Computed values

Sn2CGe [P-4m2]; PBEsol (remark: without LO-TO splitting); maximum zone-center phonon frequency (no LO-TO splitting) 475 cm-1
Hf3N4 [Fd-3m]; PBEsol (remark: without LO-TO splitting); maximum zone-center phonon frequency (no LO-TO splitting) 805 cm-1
ScGaN2 [P3m1], on the lattice of AlGaN2; PBE (remark: without LO-TO splitting); maximum zone-center phonon frequency (no LO-TO splitting) 738 cm-1
InGa7Se7S [P3m1]; SevenNet-0+D3(BJ) (machine-learned potential) (remark: without LO-TO splitting); maximum zone-center phonon frequency (no LO-TO splitting) 297 cm-1
silver selenide [Pn-3m]; PBE+D3 (remark: without LO-TO splitting); maximum zone-center phonon frequency (no LO-TO splitting) 277 cm-1
Pb2ZnSSe2 [I-4m2]; MACE-MPA-0 (machine-learned potential) (remark: without LO-TO splitting); maximum zone-center phonon frequency (no LO-TO splitting) 220 cm-1
B2PN [P-4m2]; PET-OMat-S (machine-learned potential) (remark: without LO-TO splitting); maximum zone-center phonon frequency (no LO-TO splitting) 905 cm-1
indium [I41/amd]; PBEsol (remark: without LO-TO splitting); maximum zone-center phonon frequency (no LO-TO splitting) 119 cm-1
CdInAlO4 [R3m], cell parameters taken from MgInAlO4; SevenNet-0 (machine-learned potential) (remark: without LO-TO splitting); maximum zone-center phonon frequency (no LO-TO splitting) 798 cm-1
ordered Hf0.5Zr0.5S2 [P2/m], biaxial ε_∥ = -2%, (100) plane; PBE+D3(BJ) (remark: without LO-TO splitting); maximum zone-center phonon frequency (no LO-TO splitting) 336 cm-1
TiTaSi2 [P-6m2], uniaxially strained by +1.2% along [001]; MACE-MPA-0 (machine-learned potential) (remark: without LO-TO splitting); maximum zone-center phonon frequency (no LO-TO splitting) 235 cm-1
Pd3Nb2Te8 [Pbam]; PBE (remark: without LO-TO splitting); maximum zone-center phonon frequency (no LO-TO splitting) 237 cm-1
Cs6ZnSnSe6 [Cm]; PET-OMat-S+D3(BJ) (machine-learned potential) (remark: without LO-TO splitting); maximum zone-center phonon frequency (no LO-TO splitting) 237 cm-1
CaF2-type cobalt disilicide; PBE (remark: without LO-TO splitting); maximum zone-center phonon frequency (no LO-TO splitting) 333 cm-1
tetragonal barium titanate; PBEsol (remark: without LO-TO splitting); maximum zone-center phonon frequency (no LO-TO splitting) 523 cm-1; vs measured: highest zone-centre phonon 515 cm⁻¹ (single crystal, Raman)
InAlSbAs [R3m], on the lattice of InGaSbAs; PBE (remark: without LO-TO splitting); maximum zone-center phonon frequency (no LO-TO splitting) 291 cm-1
Pb4SnSe5 [I4/mmm]; GFN1-xTB (tight binding) (remark: without LO-TO splitting); maximum zone-center phonon frequency (no LO-TO splitting) 185 cm-1; vs measured: Pb0.8Sn0.2Se (alloy, Fm-3m): highest zone-centre phonon 49 cm⁻¹ (film, 300 K, infrared reflectance)
cubic strontium stannate [Pm-3m]; PBEsol (remark: without LO-TO splitting); maximum zone-center phonon frequency (no LO-TO splitting) 691 cm-1
rubidium hexafluoroantimonate [R-3], cell parameters taken from CsSbF6; SevenNet-l3i5 (machine-learned potential) (remark: without LO-TO splitting); maximum zone-center phonon frequency (no LO-TO splitting) 605 cm-1
MgMn [Pm-3m], cell parameters taken from LiMg; WC (remark: without LO-TO splitting); maximum zone-center phonon frequency (no LO-TO splitting) 208 cm-1
2H-CuInO2 [P63/mmc], -3.6% biaxial strain in the (0001) plane; MACE-MPA-0 (machine-learned potential) (remark: without LO-TO splitting); maximum zone-center phonon frequency (no LO-TO splitting) 648 cm-1; vs measured: unstrained CuInO2 (3-layer polytype, R-3m): highest zone-centre phonon 678 cm⁻¹ (powder, Raman)
NaAgO [F-43m]; r2SCAN (remark: doubtful; without LO-TO splitting); maximum zone-center phonon frequency (no LO-TO splitting) 222 cm-1
NiFe2 [I4/mmm]; MEAM (force field) (remark: without LO-TO splitting); maximum zone-center phonon frequency (no LO-TO splitting) 242 cm-1
MgCdZn2O4 [Pmm2], -2% biaxial strain in the (100) plane; LDA (remark: without LO-TO splitting); maximum zone-center phonon frequency (no LO-TO splitting) 586 cm-1
ordered AlAs0.5Sb0.5 [R3m]; PET-OMat-S+D3(BJ) (machine-learned potential) (remark: without LO-TO splitting); maximum zone-center phonon frequency (no LO-TO splitting) 364 cm-1
In4As3P [P-43m]; GFN1-xTB (tight binding) (remark: without LO-TO splitting); maximum zone-center phonon frequency (no LO-TO splitting) 320 cm-1
open-framework silicon (Si24) [Cmcm]; PBE (remark: without LO-TO splitting); maximum zone-center phonon frequency (no LO-TO splitting) 518 cm-1; vs measured: Si (diamond cubic, Fd-3m): highest zone-centre phonon 520.4 cm⁻¹ (Raman spectroscopy)
ScPdSn [F-43m], cell parameters taken from ThPdSn; PBEsol (remark: without LO-TO splitting); maximum zone-center phonon frequency (no LO-TO splitting) 142 cm-1
SbMoN [P4/nmm]; PBEsol (remark: without LO-TO splitting); maximum zone-center phonon frequency (no LO-TO splitting) 589 cm-1
BeZnSeTe [P3m1]; PBE+D3(BJ) (remark: without LO-TO splitting); maximum zone-center phonon frequency (no LO-TO splitting) 519 cm-1
WC-type vanadium carbide, biaxial ε_∥ = +1%, (0001) plane; MACE-MPA-0 (machine-learned potential) (remark: without LO-TO splitting); maximum zone-center phonon frequency (no LO-TO splitting) 497 cm-1
Sb2SeTe2, two-dimensional crystal, in-plane ε_xx = ε_yy = +3.6%; PET-OMat-S (machine-learned potential) (remark: without LO-TO splitting); maximum zone-center phonon frequency (no LO-TO splitting) 158 cm-1